Simulation summary

MgFeCr4O8 in Imm2, -0.75% uniaxial strain along [100]
functional: PBE
maximum spin magnetic moment on a single atom: 3.425 Bohr magnetons
E(ε) − E(0): 0.436 meV atom⁻¹
σ (uniaxial, tension positive): -1.490 GPa

rhombohedral PI3 in R-3, 2 GPa
functional: GLLB-SC
electron band mass: 0.51 m_e

cubic FeCoNi2 in Fm-3m
functional: EAM (force field)
cell volume per atom: 11.3 A^3/atom

hexagonal NbSe2 in P63/mmc, 1 GPa
functional: optB88-vdW
theoretical bandgap energy: 0.00 eV
experimental value: NbSe2 (P63/mmc) at ambient pressure: band gap = 0 eV (a metal, no gap)

triclinic Li3Te4TaO12 in P1, (001) biaxial strain, ε = -0.75%
functional: HSE06@PBE
theoretical bandgap energy: 4.27 eV

B1 CsH
functional: PBE
cell volume per atom: 33.2 A^3/atom
experimental value: volume = 32.40 Å³/atom (diffraction)

tetragonal RbYCr2O6 in P4/mmm, -3.6% [100] uniaxial strain
functional: LDA
theoretical bandgap energy: 0.00 eV

CdI2-type PdTe2, (0001) biaxial strain, ε = -2%
functional: WC
theoretical bandgap energy: 0.00 eV
experimental value: unstrained PdTe2 (C6, P-3m1): band gap = 0 eV (a metal, no gap)

hexagonal TaP in P-6m2
functional: MACE-MPA-0 (machine-learned potential)
lowest zone-centre optic mode frequency (negative when imaginary): 202.8 cm-1

rhombohedral SrAl2HfO6 in R32, 1.5 GPa
functional: PBE
cell volume per atom: 10.4 A^3/atom

Sn2S3Se, sheet
functional: PBEsol
remark: doubtful
electron affinity χ: 5.19 eV

tetragonal GeSc2Se2Te2 in I-4m2
functional: AM05
ΔHf: -0.96 eV per atom

Tl2Cr2As2O7 in P1
functional: PBE+U
maximum spin magnetic moment on a single atom: 2.990 Bohr magnetons

In2AlN3 in P3m1, -1% biaxial strain in the (0001) plane
functional: PBE
cell length a: 3.382 angstrom
unit-cell parameter c: 16.90 angstrom
D_calc: 5.922 g/cm³
mean distance to the closest neighbouring atom: 2.027 angstrom
shortest Al–neighbor distance in the first coordination shell: 1.881 angstrom
distance from aluminum to the furthest atom in its first coordination sphere: 2.026 angstrom

monoclinic GaAl3N4 in Pm
functional: PBE
cell volume per atom: 10.9 A^3/atom

C, sheet, under an in-plane biaxial strain of +1.5%
functional: GFN1-xTB (tight binding)
E(ε) − E(0): 16.93 meV atom⁻¹
mean in-plane 2D stress (positive = tensile): 6.673 N/m

hcp Ru in P63/mmc, -2.4% biaxial strain in the (10-10) plane
functional: PET-OMat-S (machine-learned potential)
E(ε) − E(0): 32.86 meV atom⁻¹
mean in-plane stress σ∥ (positive = tensile): -16.90 GPa

sphalerite-type CdSe, (111) biaxial strain, ε = -1.5%
functional: PBE+D4
remark: without LO-TO splitting
maximum zone-center phonon frequency (no LO-TO splitting): 175 cm-1
experimental value: unstrained CdSe (zincblende, F-43m): zone-centre TO phonon = 169 cm⁻¹ (300 K)

GaAlP2 in R3m, on the lattice of GaAlAs2
functional: PET-MAD-S 1.6 (machine-learned potential)
lowest zone-centre optic mode frequency (negative when imaginary): 101.9 cm-1

monoclinic MoV3O8 in C2/m
functional: LDA
magnetization M: 0.32 Bohr magnetons per atom

Hf2TiMoSi4 in Pm, -2% biaxial strain in the (001) plane
functional: r2SCAN
distance from molybdenum to the furthest atom in its first coordination sphere: 2.759 angstrom
lattice strain perpendicular to the (001) planes: 2.159 %

alpha-Ti
functional: PBE
remark: doubtful: it includes the strain energy of another functional's geometry
E − E_bcc: -111.4 meV atom⁻¹

Sb4S3Se3 in Pm, +0.5% uniaxial strain along [010]
functional: r²SCAN+D3(BJ)
cell volume per atom: 26.1 A^3/atom

half-Heusler HfPtGe
functional: B3LYP
theoretical Eg^dir: 2.076 eV